We ran PET-OMat-S+D3(BJ) (machine-learned potential) on ZnMgO2 (P3m1, no. 156) (ε_biax = +2.4% in the (0001) plane) and found that its cell volume per atom is 12.2 A^3/atom. When W3Ti2 (C2/m) is calculated with EAM (force field), the cell volume per atom is 16.7 A^3/atom. When Ba2ZrTiSe6 (Pmm2) is calculated with DFT (PBE), the cell volume per atom is 28.0 A^3/atom. When Al7GaAs8 (C2/m, no. 12) (uniaxially strained by -1.5% along [100]) is calculated with GFN1-xTB (tight binding) (remark: doubtful: it relaxed to a cell whose proportions differ from the given one's by over 8%), the cell volume per atom is 17.0 A^3/atom. When Ge3N4 (P31c, no. 159) is calculated with DFT (r2SCAN), the cell volume per atom is 12.4 A^3/atom. We ran rVV10 on ReMoW2S8 (P3m1, no. 156) and found that its cell volume per atom is 18.5 A^3/atom. When NbRuPb2O6 (P4/mmm, no. 123) (ε_biax = +2% in the (001) plane) is calculated with DFT (PBE), the cell volume per atom is 13.5 A^3/atom. When double perovskite Cs2AgInF6 (Fm-3m) is calculated with SevenNet-0+D3(BJ) (machine-learned potential), the cell volume per atom is 19.1 A^3/atom. We ran DFT (r2SCAN) on Al3AsSb2 (Cc, no. 9) and found that its cell volume per atom is 27.1 A^3/atom. When ZrHfSe4 (P-3m1, no. 164) (ε_biax = +2% in the (0001) plane) is calculated with DFT-LDA, the cell volume per atom is 24.2 A^3/atom. Experiment gives unstrained SnO2 (P42/mnm) a volume of 11.91 Å³/atom (diffraction). We ran PET-OMat-S (machine-learned potential) on α-PbO2-type SnO2 (Pbcn) (-1.5% uniaxial strain along [100]) and found that its cell volume per atom is 12.3 A^3/atom. When GaB5N3P3 (P3m1, no. 156) (under 4.5 GPa) is calculated with r²SCAN+rVV10, the cell volume per atom is 9.5 A^3/atom. When TlAu3NI (P3m1) is calculated with DFT (PBEsol), the cell volume per atom is 26.4 A^3/atom. Measurements on PdTe (P63/mmc) find a volume of 21.17 Å³/atom (diffraction). When PdTe (R-3m, no. 166) is calculated with DFT-LDA, the cell volume per atom is 21.8 A^3/atom. When In2GaPAs2 (Imm2) is calculated with MS2, the cell volume per atom is 25.5 A^3/atom. We ran AM05+SOC on Pb2SnS3 (I4/mmm, no. 139) and found that its cell volume per atom is 25.0 A^3/atom. We ran SevenNet-0 (machine-learned potential) on SnSi2O6 (C2, no. 5) and found that its cell volume per atom is 15.0 A^3/atom. We ran revPBE on cubic RhLiO2 and found that its cell volume per atom is 10.1 A^3/atom. When InAuS2 (P3m1, no. 156) is calculated with DFT (PBEsol), the cell volume per atom is 24.3 A^3/atom. As measured, unstrained ZrCl4 (P2/c) has a volume of 27.82 Å³/atom (diffraction). We ran PBE+D3(BJ) on ZrCl4 (P2/c, no. 13) (ε_biax = -1.2% in the (010) plane) and found that its cell volume per atom is 27.1 A^3/atom. Experiment gives CdS (P63mc) a volume of 25.12 Å³/atom (diffraction). When wurtzite CdS is calculated with DFT (PBEsol), the cell volume per atom is 24.6 A^3/atom. When Ti3HfO8 (P2, no. 3) (ε_biax = +0.75% in the (001) plane) is calculated with GFN1-xTB (tight binding), the cell volume per atom is 9.8 A^3/atom. When GeSi5 (Imm2, no. 44) is calculated with GFN1-xTB (tight binding), the cell volume per atom is 22.4 A^3/atom. We ran MACE-MPA-0 (machine-learned potential) on SnSiO4 (Pc, no. 7) and found that its cell volume per atom is 16.3 A^3/atom. As measured, unstrained AlScO3 (Pnma) has a volume of 9.30 Å³/atom (283 K, diffraction). We ran rigid-ion Morse (force field) on AlScO3 (R32, no. 155) (ε_biax = +0.75% in the (10-10) plane) and found that its cell volume per atom is 10.2 A^3/atom. When Mo3TaS8 (P-6m2, no. 187) (uniaxially strained by +4.5% along [0001]) is calculated with r²SCAN+D3(BJ), the cell volume per atom is 19.1 A^3/atom. We ran PET-OMat-S (machine-learned potential) on Co3FeGeSi3 (R3, no. 146) and found that its cell volume per atom is 11.3 A^3/atom. We ran rigid-ion Morse (force field) on GeSiO4 (P-3m1) (at 2 GPa) and found that its cell volume per atom is 18.6 A^3/atom. We ran DFT (PBE) on Ru2GdKS6 (P4/mmm, no. 123) and found that its cell volume per atom is 20.3 A^3/atom. As measured, unstrained CoSi2 (Fm-3m) has a volume of 12.87 Å³/atom (diffraction). When fluorite-type CoSi2 (uniaxially strained by -3% along [111]) is calculated with WC, the cell volume per atom is 12.5 A^3/atom. We ran DFT (r2SCAN) on NiRu2 (P4/nmm, no. 129) and found that its cell volume per atom is 12.6 A^3/atom. We ran DFT (PBEsol) on Sn3Ge2Si (Cm, no. 8) (uniaxially strained by -3.6% along [100]) and found that its cell volume per atom is 27.3 A^3/atom.